Computed values

| formula | symmetry | case | method | remark | result | experiment |
|---|---|---|---|---|---|---|
| Na2BaSiSe4 | I-42m | - | GGA-PBEsol | without LO-TO splitting | highest optical phonon frequency at Γ 403 cm-1 | - |
| Ta2Ag9Ni | P4/mmm | - | GGA-PBEsol | - | lowest zone-center optical phonon frequency (negative if imaginary) 45.13 cm-1 | - |
| RhSn4 | P3121 | at 0.5 GPa | r²SCAN | - | relative change in volume ΔV/V0 -0.612 % | - |
| MoP2 | Cmc21 | at 9 GPa | HISS | - | computed E_gap 0.00 eV | MoP2 (orthorhombic Cmc21) at ambient pressure: band gap 0 eV (metallic, no gap) |